Calculated properties

Within DFT-r2SCAN, scheelite-type BaMoO4 (I41/a) is found to have a calculated minimum direct energy gap of 4.49 eV. In experiments on it, the optical gap is 4.47 eV (scheelite, powder, ball-milled 30 min at 850 rpm, crystallite size 27 nm, UV-Vis absorption). Within DFT-HSE06, cubic RhBiS (P2_13, cubic) is found to have a calculated minimum direct energy gap of 1.35 eV, a mass per unit volume of 9.87 g/cm3 and a ΔE vs. competing phases of -62 meV atom⁻¹. Experimentally, it has a density of 9.88 g/cm³ (pyrite-type derivative, 298 K, X-ray density). Within DFT-HSE06, low-temperature Ru2Ge3 is found to have a calculated minimum direct energy gap of 0.87 eV. When it is measured, the band gap is 0.52 eV (orthorhombic, resistivity vs temperature). Ag2InGaSe4 (I-4) was studied in DFT-HSE06, where its calculated minimum direct energy gap equals 1.19 eV. Experimentally, AgGa0.5In0.5Se2 (alloy, I-42d) has a band gap of 1.4 eV (optical transmission edge). Within DFT-HSE06, rhombohedral BiSbTeSe2 (R3m, rhombohedral) is found to have a calculated minimum direct energy gap of 0.58 eV. In experiments on BiSbTeSe2 (tetradymite solid solution, R-3m), the band gap is 0.3 eV (77 K, scanning tunneling spectroscopy). Within DFT-HSE06, orthorhombic NiNd2BaO5 (Immm, orthorhombic) (remark: 4f levels left out) is found to have a calculated minimum direct energy gap of 3.66 eV. triclinic Ga2Sr3O6 (P1, triclinic) was studied in DFT-HSE06, where its calculated minimum direct energy gap equals 4.51 eV and its calculated Eg (with SOC) equals 4.50 eV. RbNb3O8 (P21/m) was studied in DFT-r2SCAN, where its calculated minimum direct energy gap equals 3.81 eV. Within DFT-HSE06, tetragonal In2Ba4Te2S5 (P4/mbm, tetragonal) is found to have a calculated minimum direct energy gap of 2.96 eV and a calculated Eg (with SOC) of 2.76 eV. Within r2SCANh, half-Heusler PtYSb is found to have a calculated minimum direct energy gap of 0.92 eV, a calculated Eg (with SOC) of 0.70 eV, a mass per unit volume of 9.50 g/cm3 and a ΔE vs. competing phases of -198 meV atom⁻¹. As measured, PtYSb (F-43m) has a band gap of 0.16 eV (high-temperature resistivity). Within DFT-HSE06, CuHg2GaS4 (I-42m) (no spin) is found to have a calculated minimum direct energy gap of 1.11 eV and a mass per unit volume of 6.18 g/cm3. X2-Lu2SiO5 (C2/c, monoclinic) was studied in DFT-HSE06, where its calculated minimum direct energy gap equals 6.25 eV. Experimentally, Lu2SiO5 (C2/c) has an optical gap of 6.6 eV (8 K).